Formula & Symmetry & System & experiment & Theory & Remark & Volume [Å³/atom] \\
\hline
GeSiO4 & Cmmm, #65 & under uniaxial strain of +2.4% in the [100] direction & - & PBE & - & 9.0 \\
La2Sc2InN5 & C2/m, #12 & - & - & PET-OMat-S (machine-learned potential) & - & 14.7 \\
HfNbSi2O8 & I-4m2, #119 & - & - & PBE & - & 10.9 \\
fcc iridium & Fm-3m, #225 & - & volume = 14.15 Å³/atom (diffraction) & PBEsol & - & 14.1 \\
MgBiSbSe4 & C2/m, #12 & under uniaxial strain of +1% in the [100] direction & - & PBE & - & 28.4 \\
W2MoS6 & P3m1, #156 & - & - & GFN1-xTB (tight binding) & doubtful: it relaxed to a cell whose proportions differ from the given one's by over 8% & 17.0 \\
LiMg2Mn3O8 & R3m, #160 & -2.4% (0001) biaxial strain & - & PBEsol & - & 9.5 \\
diamond cubic Si & Fd-3m & - & volume = 20.02 Å³/atom (300 K, diffraction) & r²SCAN & - & 20.1 \\
WTi3Te8 & P-6m2, #187 & - & - & rVV10 & - & 28.1 \\
2H-copper indium oxide & - & - & CuInO2 (R-3m): volume = 13.60 Å³/atom (diffraction) & PBE & - & 14.3 \\
HgZnSe2 & P3m1, #156 & - & - & PET-MAD-S 1.6 (machine-learned potential) & - & 26.1 \\
Li2PdO2 & Immm & - & volume = 10.41 Å³/atom (diffraction) & PBE & - & 10.6 \\